Computed values

thorianite (thorium oxide), under 9 GPa
functional: DFT-r2SCAN
volume: 14.1 Å³/atom
observed: ThO2 (Fm-3m) at ambient pressure: volume = 14.63 Å³/atom (diffraction)

TaRh (space group Pnma, No. 62)
functional: PET-OMat-S (machine-learned potential)
volume: 16.1 Å³/atom

aluminium monoxycarbide (Al<sub>2</sub>CO) (space group P-4m2, No. 115)
functional: DFT-r2SCAN
volume: 11.1 Å³/atom

La2TeH4 (space group R-3m)
functional: AM05
volume: 16.1 Å³/atom

CsPbBiF6 (space group P312)
functional: DFT-PBEsol
volume: 24.3 Å³/atom

palladium monoselenide (PdSe) (space group P4<sub>2</sub>/mmc, No. 131), under 3 GPa
functional: vdW-DF2
volume: 24.0 Å³/atom
observed: PdSe (P42/mbc) at ambient pressure: volume = 19.50 Å³/atom (153 K, diffraction)

Lu2Ti2O7 (space group C2/m)
functional: AM05
volume: 14.2 Å³/atom

In<sub>2</sub>GaAlSb<sub>4</sub> (space group I-4, No. 82)
functional: DFT-HSE06
volume: 31.9 Å³/atom

AlIn<sub>3</sub>S<sub>2</sub>Se<sub>4</sub> (space group Cm, No. 8)
functional: PET-MAD-S 1.6 (machine-learned potential)
volume: 32.0 Å³/atom

Ta<sub>4</sub>AlC<sub>2</sub>As (space group P-6m2, No. 187)
functional: SOGGA
volume: 14.0 Å³/atom

Mg3TaPd4 (space group P4/mmm)
functional: HSEsol
volume: 15.3 Å³/atom

Ra<sub>2</sub>ZnSeO<sub>6</sub> (space group Fm-3m, No. 225)
functional: DFT-r2SCAN
volume: 13.4 Å³/atom

CdTl<sub>4</sub>P<sub>4</sub>S (space group R3m, No. 160)
functional: DFT-r2SCAN
volume: 27.3 Å³/atom

RbKCl<sub>2</sub> (space group Fm-3m, No. 225)
functional: DFT-r2SCAN
volume: 28.7 Å³/atom

Cu<sub>3</sub>O (space group P-31m, No. 162), under 6 GPa
functional: DFT-HSE06
volume: 10.6 Å³/atom

B<sub>6</sub>P<sub>2</sub>AsSb<sub>3</sub> (space group P3m1, No. 156), (10-10)-plane biaxial strain: -0.8%
functional: HISS
volume: 14.6 Å³/atom